PET-OMat-S (machine-learned potential) predicts that MgHf4InC2 in P-6m2 has a Hill shear modulus of 65.81 GPa, a Young's modulus (Voigt–Reuss–Hill average) of 164.7 GPa, a c11 of 244.7 GPa, a c12 of 64.34 GPa, a c13 of 46.68 GPa and a c33 of 197.3 GPa.

DFT-PBEsol gives FeNi3 in #139 (in the unit cell of FePd3) an average distance from each atom to its closest neighbor of 2.701 angstrom and an average of the 12 shortest interatomic distances from the Ni site of 2.703 angstrom.

DFT-PBEsol gives NaScTe2 in R-3m a mass per unit volume of 4.797 g/cm3, an average distance from each atom to its closest neighbor of 2.979 angstrom, an a-axis lattice constant of 4.167 angstrom, a c lattice constant of 22.32 angstrom and an average of the 6 shortest interatomic distances from the Na site of 3.180 angstrom.

DFT-HSE06 gives Ag2AlF6Na in #225 (at a pressure of 1.5 GPa) a theoretical lowest direct band-gap energy E_dir of 4.791 eV and a mh* (harmonic average over directions) of 3.432 m_0.

DFT-HSE06 gives HfZr3Sb2P2 in P3m1 (-0.5% biaxial strain in the (10-10) plane) a density of states within about 0.2 eV of the Fermi energy of 0.187 states/eV per atom, a strain energy Es of 0.693 meV atom⁻¹ and a mean in-plane stress σ∥ (positive = tensile) of -1.096 GPa.

TM gives cadmium metagermanate (CdGeO3) in #167 (in the unit cell of ZnGeO3) a mh* (harmonic average over directions) of 1.667 m_0.

DFT-HSE06 gives Al3MoSc2Ti2 in #119 a theoretical Eg of 0.00 eV.

DFT-r2SCAN predicts that rutile molybdenum dioxide (biaxially strained by -0.75% in the (110) plane) has a net magnetization of 0.67 μB/atom.

DFT-PBEsol predicts that INiO6Rb in #149 (at a pressure of 4.5 GPa) has an atomic volume of 14.2 Å^3/atom.

DFT-PBEsol gives Ag2SeSnTe3Zn in #8 an E_f of -0.18 eV/atom.

DFT (LDA) gives TiMnSe8 in P422 a bulk modulus B of 59 GPa.

DFT-r2SCAN predicts that Hf2MgNi9 in #123 (biaxially strained by +2.4% in the (001) plane) has a density of states within about 0.4 eV of the Fermi energy of 0.612 states/eV per atom, a spin polarisation of the electronic states near the Fermi level of -38.94 %, a largest on-site spin moment of 0.538 Bohr magnetons and a mean in-plane stress σ∥ (positive = tensile) of 5.249 GPa.

SevenNet-0 (machine-learned potential) predicts that Pb5Se4Te in #160 has an atomic volume of 35.7 Å^3/atom.

LAK predicts that zirconium(IV) nitride (Zr3N4) in #166 (remark: doubtful: it includes the strain energy of another functional's geometry) has a relative energy E_rel (reference: I-43d structure) of -45.27 meV atom⁻¹.

DFT-PBEsol predicts that Al4CuNiRh2 in #38 (at a pressure of 10 GPa) has an atomic volume of 12.2 Å^3/atom.

MACE-MPA-0 (machine-learned potential) predicts that V2CrMn in Fm-3m has an atomic volume of 12.2 Å^3/atom.

DFT-HSE06 gives Cr4Se8Sr in #166 (magnetic moments reversed on every other (10-10) plane) a net magnetization of 0.01 μB/atom.

SevenNet-0+D3(BJ) (machine-learned potential) predicts that CaY2ZrO6 in R3 (+6.75% shear strain between [0001] and [11-20]) has a strain energy Es of 11.53 meV atom⁻¹ and a shear stress τ of 3.862 GPa.

DFT-r2SCAN gives Al2Cu3NbNi2 in #156 a density of states within about 0.2 eV of the Fermi energy of 0.478 states/eV per atom.

PBEsol+DMFT gives Ti6Co5Ni in Immm a largest long-lived d-shell local moment in the paramagnetic state of 0.451 Bohr magnetons, a highest instantaneous on-site magnetic moment of the d electrons of 1.629 Bohr magnetons and a QP mass enhancement of 1.588.

HSE06+BSE predicts that carbon tetrafluoride (CF4) in #36 (at a pressure of 2 GPa) has an exciton binding energy (lowest direct state) of 3.462 eV, an energy of the lowest optically active exciton of 9.665 eV and a real part of the complex refractive index at 589 nm with excitonic effects of 1.379.

DFT-r2SCAN gives CaPbTe2 in #123 a c33 of 102.9 GPa, a c44 of 15.38 GPa, a Poisson's ratio (Voigt–Reuss–Hill average) of 0.250, a polycrystalline longitudinal sound velocity of 3.482 km/s, a polycrystalline transverse sound velocity of 2.010 km/s and a Debye temperature from elastic constants of 205.3 K.

PET-OMat-S (machine-learned potential) predicts that Au4HfSc in #12 has a lowest ω_opt(Γ) (< 0 if imaginary) of 72.17 1/cm.

PBEsol+DMFT predicts that Co3AgPt2Sb6 in R-3 has a largest long-lived d-shell local moment in the paramagnetic state of 0.187 Bohr magnetons, a highest instantaneous on-site magnetic moment of the d electrons of 1.355 Bohr magnetons and a QP mass enhancement of 1.230.

MACE-MPA-0 (machine-learned potential) gives AlBi2In in #8 a total-energy difference E − E(ordered I-42d) of 10.45 meV atom⁻¹.

DFT-HSE06 predicts that Mn3Pt5 in #10 has a net magnetization of 0.00 μB/atom.

r2SCAN+rVV10 predicts that a two-dimensional crystal of SeTeW has an electron work function of 4.56 eV.

DFT-PBEsol gives NaNbS2 in #187 a mh* (harmonic average over directions) of 0.648 m_0.

DFT-PBEsol predicts that Bi2O2Se in I4/mmm (+1.5% shear strain between [001] and [100]) has a conduction-band effective mass of 0.16 m_0. As measured, unstrained Bi2O2Se (I4/mmm) has an electron mass of 0.37 m_e (along c).

vdW-DF3-opt1 gives Ag5Sc4Zr in #123 an E_f of -0.26 eV/atom.

MACE-MPA-0 (machine-learned potential) gives Ba4Ge3Si in #8 (uniaxially strained by +1.6% along [010]) an atomic volume of 33.5 Å^3/atom.

DFT-HSE06 predicts that Co2MgMn in #166 (in the unit cell of MgMnRh2) has a net magnetization of 0.85 μB/atom.